Computed values

Calculations on NiPt2Ta (space group I-4m2) with MACE-MPA-0 (machine-learned potential) (remark: without LO-TO splitting) yield a top optical phonon of 164 cm⁻¹.

Calculations on ZnCdSe2 (space group P3m1) with r2SCAN (remark: without LO-TO splitting) yield a top optical phonon of 209 cm⁻¹.

With r²SCAN+D3(BJ), we obtain for neptunyl(VI) fluoride (space group R-3m) (remark: doubtful; without LO-TO splitting) a top optical phonon of 984 cm⁻¹.

Calculations on gallium antimonide with LDA (remark: doubtful: differences from other cells or methods may come from unequal k-meshes, smearings or other settings; without LO-TO splitting) yield a top optical phonon of 231 cm⁻¹. In the lab, it shows a highest zone-centre phonon of 226 cm⁻¹ (by Raman scattering, on a bulk sample).

Calculations on InPS2Se2 (space group P1) with r2SCAN (remark: without LO-TO splitting) yield a top optical phonon of 527 cm⁻¹.

Calculations on IrV7 (space group I4/mmm) with PET-OMat-S (machine-learned potential) (remark: without LO-TO splitting) yield a top optical phonon of 303 cm⁻¹.

With PBEsol, we obtain for Bi2FeF8 (space group C2/m) (remark: without LO-TO splitting) a top optical phonon of 494 cm⁻¹.

With MACE-MPA-0 (machine-learned potential), we obtain for Cu4CoZr (space group F-43m) (remark: without LO-TO splitting) a top optical phonon of 306 cm⁻¹.

With MACE-MPA-0 (machine-learned potential), we obtain for TaZrK2N6 (space group Fm-3m) (remark: without LO-TO splitting) a top optical phonon of 705 cm⁻¹.

With PET-OMat-S (machine-learned potential), we obtain for Al4Ni2CoTa (space group P4/mmm) (remark: without LO-TO splitting) a top optical phonon of 360 cm⁻¹.

Calculations on AlY3O6 (space group R3) with MACE-MPA-0 (machine-learned potential) (remark: without LO-TO splitting) yield a top optical phonon of 613 cm⁻¹.

With MACE-MPA-0 (machine-learned potential), we obtain for CaSnNb2O8 (space group I-4m2) (remark: without LO-TO splitting) a top optical phonon of 876 cm⁻¹.

Calculations on Fe5Ir (space group Amm2) with SevenNet-0 (machine-learned potential) (remark: doubtful: it relaxed to a cell whose proportions differ from the given one's by over 8%; without LO-TO splitting) yield a top optical phonon of 291 cm⁻¹.

With PET-OMat-S (machine-learned potential), we obtain for Co6MoTi (space group Fm-3m) (remark: without LO-TO splitting) a top optical phonon of 288 cm⁻¹.

Calculations on SnAg2Cl6 (space group R-3) with rev-vdW-DF2 (remark: without LO-TO splitting) yield a top optical phonon of 279 cm⁻¹.

Calculations on GeSb2Se4 (space group I-4m2) with optB88-vdW (remark: without LO-TO splitting) yield a top optical phonon of 131 cm⁻¹.

Calculations on Cd6SSeTe4 (space group Cm) with MACE-MPA-0 (machine-learned potential) (remark: without LO-TO splitting) yield a top optical phonon of 266 cm⁻¹.

Calculations on CO2 (space group P42/mnm) (at 4 GPa) with r²SCAN+D3(BJ) (remark: without LO-TO splitting) yield a top optical phonon of 2380 cm⁻¹. When CO2 (alpha-CO2 (cubic), Pa-3) is measured, the highest zone-centre phonon is 2344 cm⁻¹ (film, 65 K, infrared transmission spectroscopy).

Calculations on Al5InAs4Sb2 (space group P3m1) with PET-OMAD-S (machine-learned potential) (remark: without LO-TO splitting) yield a top optical phonon of 354 cm⁻¹.

Calculations on B1 rubidium fluoride (uniaxial strain ∥ [001]: -1%) with PBEsol (remark: without LO-TO splitting) yield a top optical phonon of 164 cm⁻¹. When unstrained RbF (Fm-3m) is measured, the highest zone-centre phonon is 156 cm⁻¹ (far-infrared reflection).

With MACE-MPA-0 (machine-learned potential), we obtain for AuMgBaSi2 (space group I-4m2) (remark: without LO-TO splitting) a top optical phonon of 338 cm⁻¹.

Calculations on Cu2Mg2Sr3As4 (space group P-3m1) with PET-OMat-S+D3(BJ) (machine-learned potential) (remark: without LO-TO splitting) yield a top optical phonon of 293 cm⁻¹.

Calculations on In5RhLu (space group P4/mmm) with MACE-MPA-0 (machine-learned potential) (remark: without LO-TO splitting) yield a top optical phonon of 168 cm⁻¹.

With SevenNet-0 (machine-learned potential), we obtain for MoSiC2 (space group R3m) (remark: without LO-TO splitting) a top optical phonon of 852 cm⁻¹.

With PBEsol, we obtain for KCuH3 (space group I4/mmm) (remark: without LO-TO splitting) a top optical phonon of 1554 cm⁻¹.

With MACE-MPA-0 (machine-learned potential), we obtain for In3Rh2Ru (space group P4/mmm) (remark: without LO-TO splitting) a top optical phonon of 175 cm⁻¹.

With MACE-MPA-0 (machine-learned potential), we obtain for Cd2TlCsSb2 (space group P-3m1) (remark: without LO-TO splitting) a top optical phonon of 103 cm⁻¹.

With MACE-MPA-0+D3(BJ) (machine-learned potential), we obtain for calcium diselenite (space group C2/c) (remark: without LO-TO splitting) a top optical phonon of 830 cm⁻¹.

Calculations on LaY2Co4In2 (space group C2/m) with SevenNet-l3i5 (machine-learned potential) (remark: without LO-TO splitting) yield a top optical phonon of 236 cm⁻¹.

Calculations on Ni7Nb (space group Fm-3m) with SevenNet-0 (machine-learned potential) (remark: without LO-TO splitting) yield a top optical phonon of 279 cm⁻¹.

Calculations on MoZrN2 (space group P-6) with PET-OMat-S (machine-learned potential) (remark: without LO-TO splitting) yield a top optical phonon of 645 cm⁻¹.

With r2SCAN, we obtain for Co2AuSn (space group P4/mmm) (remark: doubtful: it relaxed to a cell whose proportions differ from the given one's by over 8%; without LO-TO splitting) a top optical phonon of 218 cm⁻¹.